Calculated properties

compound & symmetry & system & observed & theory & remark & cell volume per atom [Å3/atom] \\
\hline
AgInSn2 & P4/mmm & - & - & SCAN+rVV10 & doubtful: it relaxed to a cell whose proportions differ from the given one's by over 8% & 24.1 \\
rhombohedral In2 O6 Si1 Zn1 & R-3 & - & - & PBEsol & - & 10.4 \\
monoclinic Cl6 F1 H2 La3 & Cm & - & - & SevenNet-l3i5+D3(BJ) (machine-learned potential) & - & 22.4 \\
cubic intermetallic VCr2 & Fd-3m & - & - & r2SCAN & - & 12.3 \\
Mo2RuNi & P4/mmm & - & - & rMS-RPBEl & - & 13.7 \\
tetragonal zircon BiVO4 & - & (001) plane strained biaxially by -0.8% & unstrained BiVO4 (I41/amd): volume 14.63 Å³/atom (diffraction) & LDA & - & 13.9 \\
tetragonal Ta4CoSi (tantalum cobalt silicide) & I422 & - & - & r2SCAN & - & 15.7 \\
inverse Heusler Ti2CoSi & - & - & - & SevenNet-l3i5 (machine-learned potential) & - & 13.7 \\
rhombohedral Ba2SrRuSe6 (barium strontium ruthenium selenide) & R-3 & - & - & MACE-MPA-0 (machine-learned potential) & - & 29.9 \\
orthorhombic C1 La2 P3 & Imm2 & - & - & r2SCAN & - & 20.7 \\
orthorhombic Li2SnS3 (lithium tin sulfide) & Imm2 & - & Li2SnS3 (C2/c): volume 18.06 Å³/atom (296 K, diffraction) & PET-MAD-S 1.6 (machine-learned potential) & - & 22.1 \\
hexagonal H1 S1 Y1 & P63/mmc & - & - & LDA & - & 14.3 \\
PtAu2Zn3 & P4/mmm & - & - & optPBE-vdW & - & 15.9 \\
tetragonal intermetallic CuPt4 & I4/m & (001) plane strained biaxially by +1.6% & - & r2SCAN & - & 14.7 \\
cubic La3YSe4 (lanthanum yttrium selenide) & Pm-3m & - & - & PET-OMAD-S (machine-learned potential) & - & 26.3 \\
trigonal TiTaC2 (titanium tantalum carbide) & P-3m1 & - & - & OFR2 & - & 10.6 \\
cubic intermetallic NbRuCu4 & F-43m & - & - & r2SCAN & - & 12.6 \\
Cd2Be2S3Se & Amm2 & at 5 GPa & - & optB86b-vdW & - & 18.9 \\
Si2GeSn & Fmm2 & - & - & OFR2 & - & 25.2 \\
IrCuIn4 & P4/mmm & - & - & r²SCAN+rVV10 & - & 21.0 \\
trigonal As2 F2 Hf1 O6 & P-3m1 & - & - & r²SCAN+D3(BJ) & - & 14.7 \\
orthorhombic Al1 La1 O1 Te2 & Pca21 & - & - & MACE-MPA-0 (machine-learned potential) & - & 25.2 \\
MoBr6 & P-31m & at 1.5 GPa & - & PET-MAD-S 1.6+D3(BJ) (machine-learned potential) & - & 26.7 \\
γ-TeO2 & P212121 & - & volume 15.23 Å³/atom (diffraction) & optB88-vdW & doubtful: it relaxed to a cell whose proportions differ from the given one's by over 8% & 15.7 \\